Calculated properties

Q: What does DFT (PBE) give for tetragonal Ca₂MgPbGe₂ (No. 115) (-2.4% (110) biaxial strain) (remark: doubtful)?
A: The mean density of states in a window of roughly ±0.2 eV centred on EF is 0.206 states/eV per atom.

Q: What does PW91 give for trigonal MoSi₄C₅ (No. 156)?
A: The mean density of states in a window of roughly ±0.2 eV centred on EF is 0.158 states/eV per atom.

Q: What does rSCAN give for rock-salt LuS (Fm-3m)?
A: The mean density of states in a window of roughly ±0.2 eV centred on EF is 0.407 states/eV per atom and the Fermi-surface average of vF is 9.603 10⁵ m/s.

Q: What does DFT (PBEsol) give for orthorhombic Zr₂MoRu₃Si₃ (No. 38) (remark: doubtful: the average over energy may be far from the value at the Fermi level itself, and can even change the other way)?
A: The mean density of states in a window of roughly ±0.2 eV centred on EF is 0.574 states/eV per atom.

Task: estimate the DFT (PBE) result for orthorhombic ScTaB₂ (No. 31) (+1.5% (010) biaxial strain).
Answer: mean density of states in a window of roughly ±0.2 eV centred on EF 0.524 states/eV per atom

Q: What does DFT (PBEsol) give for an ultrathin sheet of HfSeTe?
A: The mean density of states in a window of roughly ±0.2 eV centred on EF is 0.178 states/eV per atom.

Q: What does DFT (PBE) give for an ultrathin sheet of SnCuO₂ (in-plane uniaxial ε = +3%, ⊥ shortest lattice translation) (remark: doubtful)?
A: The mean density of states in a window of roughly ±0.2 eV centred on EF is 0.313 states/eV per atom.

Task: estimate the PW91 result for Hf3ZrN4 (Cmmm) (at 3 GPa).
Answer: mean density of states in a window of roughly ±0.2 eV centred on EF 0.324 states/eV per atom

Q: What does r2SCAN meta-GGA give for YSi (Pm-3m)?
A: The mean density of states in a window of roughly ±0.2 eV centred on EF is 0.974 states/eV per atom and the Fermi-surface average of vF is 4.678 10⁵ m/s.

Q: What does TPSS give for alpha-Zr (P63/mmc)?
A: The mean density of states in a window of roughly ±0.2 eV centred on EF is 0.983 states/eV per atom.

Task: estimate the WC result for CoNiSe2 (P-3m1) (+2% biaxial strain in the (0001) plane).
Answer: mean density of states in a window of roughly ±0.2 eV centred on EF 0.836 states/eV per atom and Fermi-surface average of vF 3.342 10⁵ m/s

Q: What does r2SCAN meta-GGA give for trigonal Nb₄BPS₂ (No. 164)?
A: The mean density of states in a window of roughly ±0.2 eV centred on EF is 0.491 states/eV per atom.

Task: estimate the DFT (PBE) result for cubic W (No. 225).
Answer: mean density of states in a window of roughly ±0.2 eV centred on EF 1.300 states/eV per atom and Fermi-surface average of vF 4.628 10⁵ m/s

Q: What does DFT (PBEsol) give for monoclinic W₂MoSi₆ (No. 12) (+1.5% [100] uniaxial strain, lateral dimensions fixed)?
A: The mean density of states in a window of roughly ±0.2 eV centred on EF is 0.096 states/eV per atom, the strain energy is 4.777 meV atom⁻¹ and the σ_uniaxial (tensile > 0) is 7.615 GPa.

Q: What does r2SCAN meta-GGA give for LiPd2Sn (Fm-3m)?
A: The mean density of states in a window of roughly ±0.2 eV centred on EF is 0.378 states/eV per atom and the Fermi-surface average of vF is 9.166 10⁵ m/s.

Q: What does DFT-LDA give for L12 Ni₃Ge (in the Ni₃Si lattice) (remark: doubtful)?
A: The mean density of states in a window of roughly ±0.2 eV centred on EF is 0.436 states/eV per atom.

Q: What does DFT (PBE) give for orthorhombic Ag₂CuSn (No. 25) (+2% strain applied along the [010] axis)?
A: The mean density of states in a window of roughly ±0.2 eV centred on EF is 0.272 states/eV per atom, the strain energy is 1.401 meV atom⁻¹ and the σ_uniaxial (tensile > 0) is 0.869 GPa.

Task: estimate the r2SCAN meta-GGA result for simple cubic Sb (1.5 GPa).
Answer: mean density of states in a window of roughly ±0.2 eV centred on EF 0.445 states/eV per atom and Fermi-surface average of vF 16.76 10⁵ m/s

Task: estimate the DFT (PBE) result for an ultrathin sheet of VSn₂S₆ (remark: doubtful).
Answer: mean density of states in a window of roughly ±0.2 eV centred on EF 0.422 states/eV per atom

Task: estimate the DFT-LDA result for hexagonal RhCo (No. 187) (+3% biaxial strain parallel to (0001), zero out-of-plane strain).
Answer: mean density of states in a window of roughly ±0.2 eV centred on EF 1.110 states/eV per atom, Fermi-surface average of vF 3.487 10⁵ m/s, spin polarization around the Fermi energy -18.57 % and largest on-site spin moment 1.917 Bohr magnetons

Measurements on Pb (Fm-3m) find a plasma energy of 7.36 eV (Drude fit by eye to infrared optical constants).
Q: What does DFT (PBE) give for Pb (Fm-3m)?
A: The mean density of states in a window of roughly ±0.2 eV centred on EF is 0.519 states/eV per atom, the Fermi-surface average of vF is 13.58 10⁵ m/s, the ħω_p (directional average) is 8.944 eV and the ρ0λ averaged over transport directions is 8.488 10⁻¹⁶ Ω m².

Q: What does RPBE give for NaAuHg (P-6m2)?
A: The mean density of states in a window of roughly ±0.2 eV centred on EF is 0.329 states/eV per atom, the Fermi-surface average of vF is 9.444 10⁵ m/s, the Hill shear modulus is 13.25 GPa, the E_VRH is 35.46 GPa, the single-crystal elastic constant C11 is 96.47 GPa and the single-crystal elastic constant C12 is 63.90 GPa.

Task: estimate the DFT (PBEsol) result for tetragonal Ca₂AuAgSb₄ (No. 115).
Answer: mean density of states in a window of roughly ±0.2 eV centred on EF 0.471 states/eV per atom

Task: estimate the r²SCAN+rVV10 result for AuAlH4 (Cmmm).
Answer: mean density of states in a window of roughly ±0.2 eV centred on EF 0.008 states/eV per atom